DFT results

| crystal | space group | system | method | remark | result | measured |
|---|---|---|---|---|---|---|
| YTlSSe | No. 187 | uniaxially strained by -2.4% along [0001] | PET-MAD-S 1.6 (machine-learned potential) | without LO-TO splitting | maximum zone-center phonon frequency (no LO-TO splitting) 275 cm-1 | - |
| ZrSnO₄ | No. 141 | - | PET-MAD-S 1.6 (machine-learned potential) | - | mean atomic volume 13 Å^3/atom | - |
| Pb₃Zn₂S₄Te | No. 160 | - | r2SCAN+rVV10 | doubtful: it includes the strain energy of another functional's geometry | enthalpy of formation -0.6 eV/atom | - |
| Na2SnZrS4 | P2/m | - | OFR2 | - | mean atomic volume 21 Å^3/atom | - |
| CrMo3Ru2 | R-3m | -1.2% biaxial strain in the (11-20) plane | MACE-MPA-0 (machine-learned potential) | without LO-TO splitting | maximum zone-center phonon frequency (no LO-TO splitting) 246 cm-1 | - |
| NbIrCo | No. 194 | uniaxially strained by +2.4% along [112̄0] | GGA-PBEsol | - | density of states N(E) averaged over approximately E_F ± 0.2 eV 0.785 states/eV per atom; strain energy 8.451 meV atom⁻¹; longitudinal stress in uniaxial tension (+) or compression (−) 8.340 GPa | - |
| β-TaNO | No. 14 | - | GGA-PBEsol | - | mean atomic volume 11 Å^3/atom | volume = 10.66 Å³/atom (diffraction) |
| Tl₃TeBr | No. 12 | biaxial ε_∥ = -1.5%, (100) plane | HSE | - | lowest zone-centre optic mode frequency (negative when imaginary) 13.06 cm-1 | - |